formula & space group & case & functional & remark & highest-frequency Γ mode without LO–TO splitting [cm-1] & experiment \\
\hline
AuTi$_{2}$B$_{2}$ & Cmmm, #65 & - & HSE & without LO-TO splitting & 864 & - \\
In$_{3}$Cu$_{2}$ & P$\bar{3}$m1, #164 & - & GGA-PBEsol & without LO-TO splitting & 173 & - \\
SnCaSr$_{2}$Te$_{4}$ & P2/m, #10 & - & r²SCAN & without LO-TO splitting & 179 & - \\
BSi$_{2}$P & I$\bar{4}$2d, #122 & at p = 2 GPa & GGA-PBEsol & without LO-TO splitting & 778 & - \\
InCuPdHf & F$\bar{4}$3m, #216 & - & DFT-LDA & without LO-TO splitting & 166 & - \\
AlCuNiNb & F$\bar{4}$3m, #216 & with the lattice vectors of ZrNiCuAl & r²SCAN & doubtful: differences from other cells or methods may come from unequal k-meshes, smearings or other settings; without LO-TO splitting & 255 & - \\
TiBaS$_{3}$ & C2/m, #12 & with the lattice vectors of BaHfS$_{3}$ & r²SCAN & without LO-TO splitting & 363 & unstrained TiBaS3 (hexagonal room-temperature phase, P63cm): highest zone-centre phonon = 385 cm⁻¹ (300 K, polarized Raman) \\
NaNO3 & R32 & - & vdW-DF-cx & without LO-TO splitting & 1324 & NaNO3 (R-3c): highest zone-centre phonon = 1384 cm⁻¹ (powder, film, micro-Raman) \\
InHg$_{2}$CuTe$_{4}$ & I$\bar{4}$2m, #121 & - & r²SCAN & without LO-TO splitting & 161 & - \\
A15 V3Pt & Pm-3n & +1.6% biaxial strain in the (001) plane & r²SCAN & without LO-TO splitting & 269 & - \\
FeCo2Ga & Fm-3m & -0.75% uniaxial strain along [111] & GGA-PBEsol & without LO-TO splitting & 274 & - \\
InGa$_{3}$AsBi$_{3}$ & Amm2, #38 & biaxial ε$_{∥}$ = -0.5%, (001) plane & MACE-MPA-0+D3(BJ) (machine-learned potential) & without LO-TO splitting & 220 & - \\
GaSc$_{2}$YN$_{4}$ & Cmmm, #65 & biaxial ε$_{∥}$ = -0.8%, (001) plane & r²SCAN & without LO-TO splitting & 635 & - \\
IrPbRbH$_{6}$ & F$\bar{4}$3m, #216 & - & vdW-DF-cx & without LO-TO splitting & 1965 & - \\
AuLi$_{4}$NI$_{2}$ & Immm, #71 & - & HSE & doubtful: two programs disagree under PBEsol; without LO-TO splitting & 647 & - \\
RbCsTe & F$\bar{4}$3m, #216 & - & r²SCAN & without LO-TO splitting & 77 & - \\
Sn2TiO4 & P-3m1 & - & r²SCAN & without LO-TO splitting & 707 & - \\
BiSbTe$_{2}$I$_{2}$ & Pm, #6 & - & optB88-vdW & without LO-TO splitting & 160 & - \\
VInO$_{4}$ & I4$_{1}$/a, #88 & - & PET-MAD-S 1.6 (machine-learned potential) & without LO-TO splitting & 822 & VInO4 (Cmcm): highest zone-centre phonon = 918 cm⁻¹ (Raman) \\
Au$_{4}$Ti & I4/m, #87 & - & r²SCAN & without LO-TO splitting & 202 & - \\
InP & P4/nmm, #129 & - & DFT-LDA & without LO-TO splitting & 249 & InP (F-43m): highest zone-centre phonon = 304 cm⁻¹ (at room temperature, by Raman scattering, on a single crystal) \\
Ti$_{3}$HfGe$_{2}$C$_{6}$ & P3m1, #156 & - & GGA-PBEsol & without LO-TO splitting & 750 & - \\
Si3CSn2 & Imm2 & +1.5% biaxial strain in the (100) plane & GGA-PBEsol & without LO-TO splitting & 497 & - \\
Fe$_{5}$Hf & F$\bar{4}$3m, #216 & at p = 7.5 GPa & HSE & without LO-TO splitting & 419 & - \\
Ga$_{2}$ZrLuLa & I$\bar{4}$m2, #119 & at p = 2 GPa & r²SCAN & without LO-TO splitting & 219 & - \\
WNb$_{3}$O$_{8}$ & Pm$\bar{3}$m, #221 & uniaxial ε_[111] = +2.4%, ε$_{⊥}$ = 0 & HSE & without LO-TO splitting & 610 & - \\
AlIn$_{3}$PAs$_{3}$ & Pmm2, #25 & at p = 2 GPa & r²SCAN & without LO-TO splitting & 395 & - \\
Sc2ZnO4 & R3m & - & r2SCAN+D3(BJ)-ATM & without LO-TO splitting & 669 & - \\
Pd$_{2}$ZrLuSb$_{2}$ & P$\bar{3}$m1, #164 & with the lattice vectors of LaZrPd$_{2}$Sb$_{2}$ & MACE-MPA-0 (machine-learned potential) & without LO-TO splitting & 158 & - \\
CsMg4PAs2 & P4/mmm & at 4.5 GPa & GGA-PBEsol & without LO-TO splitting & 339 & - \\
PbHgF$_{6}$ & R$\bar{3}$, #148 & - & GGA-PBEsol & without LO-TO splitting & 493 & - \\
VSi$_{2}$ & Fddd, #70 & - & GGA-PBEsol & without LO-TO splitting & 480 & - \\